Simulation summary

Si2H6Te (Pnn2, no. 34); r²SCAN+D4; density 2.06 g cm⁻³; formation energy ΔE_cp relative to the most competing phases 8 meV per atom
La-Cu-Pb compound La3Cu4Pb4 (Immm, no. 71); DFT (r2SCAN); occupied Cu d-band center -2.73 eV
TaNCl2 (Imm2); DFT (PBE); theoretical band-gap energy 0.00 eV
RbCuMnSe2 (I-4m2); DFT (r2SCAN); magnetic moment per atom 0.00 Bohr magnetons per atom
ordered KSn0.5Si0.5 (C2/c, no. 15); DFT (r2SCAN); magnetic moment per atom 0.00 Bohr magnetons per atom
rhenium technetium oxide ReTc2O6 (P21, no. 4); DFT (r2SCAN); formation energy per atom -1.61 eV atom⁻¹
quartz-type BAsO4 (P3121, no. 152); hybrid DFT (HSE06); formation energy per atom -1.72 eV atom⁻¹
Na2CrO4 (I-4); DFT (r2SCAN); atomic volume 15.2 Å^3/atom [measured: Na2CrO4 (Cmcm): volume 13.84 Å³/atom (diffraction)]
calcium rhodium niobium oxide Ca2RhNbO6 (P21/c, no. 14); hybrid DFT (HSE06); theoretical smallest direct gap 1.26 eV
NaGeO2(OH) (P21); r²SCAN+rVV10; atomic volume 11.5 Å^3/atom
barium ruthenium phosphide BaRuP (P4/nmm, no. 129); DFT (r2SCAN); magnetic moment per atom 0.00 Bohr magnetons per atom
NiTeO4 (I41/a, no. 88); DFT (r2SCAN); largest atom-resolved magnetic moment 1.65 μB; spontaneous magnetization 0.00 T; magnetic energy difference ΔE = E_other − E_FM (lowest-energy other order) -20 meV per magnetic atom
titanium fluoride TiF3 (Cmmm, no. 65); r²SCAN+U; theoretical smallest direct gap 1.47 eV
Si3PH6 (I213, no. 199); DD-r²SCANH; theoretical band-gap energy 8.18 eV
PbFCl-type LaSeF (P4/nmm); DFT (r2SCAN); formation energy per atom -3.34 eV atom⁻¹
sodium aluminum fluoride Na5Al3F14 (P4/mnc, no. 128); r²SCAN+rVV10; formation energy per atom -3.55 eV atom⁻¹ [measured: formation enthalpy -7580 kJ/mol, or -3.57 eV/atom (298 K, thermochemical tables)]
GdCo3Be2 (P6/mmm); DFT (r2SCAN); largest atom-resolved magnetic moment 7.27 μB; spontaneous magnetization 0.74 T; magnitude of the spin polarization at the Fermi level 19 %; magnetic energy difference ΔE = E_other − E_FM (lowest-energy other order) -69 meV per magnetic atom
rubidium nickel platinum chloride Rb2NiPtCl6 (Fm-3m, no. 225); r²SCAN+rVV10; magnetic moment per atom 0.00 Bohr magnetons per atom
WSe6ICl6 (P-1, no. 2); r²SCAN+rVV10; density 4.28 g cm⁻³; formation energy ΔE_cp relative to the most competing phases 10 meV per atom; cohesion energy 2.97 eV atom⁻¹
chalcopyrite MnSiP2; a study of an altermagnet's splitting in HSE06 (with r²SCAN's k-mesh correction); average altermagnetic spin splitting (HSE06) 0.048 eV
thallium copper zirconium sulfide Tl2Cu2ZrS4 (P42/mcm, no. 132); r²SCAN+rVV10; formation energy per atom -0.81 eV atom⁻¹
LuOF (F-43m, no. 216); hybrid DFT (HSE06); theoretical band-gap energy 7.28 eV
half-Heusler TiCoSb; HSE06, on the structure from r²SCAN, of the electrons alone, at long wavelengths; index of refraction calculated with HSE06 4.126; HSE06 birefringence 0.000
cesium indium chromium chloride Cs2InCrCl6 (Fm-3m, no. 225); r²SCANh; band gap calculated with the r2SCANh hybrid functional 1.62 eV; difference between the direct and fundamental band gaps (r2SCANh) 0.00 eV
BaMnGe (P4/nmm); DFT (PBE); theoretical band-gap energy 0.00 eV
CsGeIBr2 (P4/mmm, no. 123); r²SCAN+rVV10; density 4.59 g cm⁻³; formation energy ΔE_cp relative to the most competing phases 20 meV per atom; cohesion energy 2.97 eV atom⁻¹
Sr2NH2(NH2) (Imm2, no. 44); a fit to the RPA's screening (on r²SCAN's bands); inverse screening length 1.22 Å⁻¹
15R-SiC; DFT (PBE); formation energy per atom -0.06 eV atom⁻¹ [measured: formation enthalpy -65.6 kJ/mol, or -0.34 eV/atom (15R, 298 K)]
Sc-Co-Ni compound Sc2CoNi (Fm-3m, no. 225); DFT (PBE); density 5.55 g cm⁻³; formation energy ΔE_cp relative to the most competing phases 8 meV per atom; cohesion energy 4.93 eV atom⁻¹; density of states at the Fermi level 0.72 per eV per atom
NiZrF6 (R-3); r²SCAN+U; density 3.81 g cm⁻³; formation energy ΔE_cp relative to the most competing phases 19 meV per atom
Na2Be2AsP (Pmma); HSEsol; atomic volume 17.6 Å^3/atom
Na-Ba-Sr compound Na12BaSr4 (P-6m2, no. 187); DFT (r2SCAN); atomic volume 44.6 Å^3/atom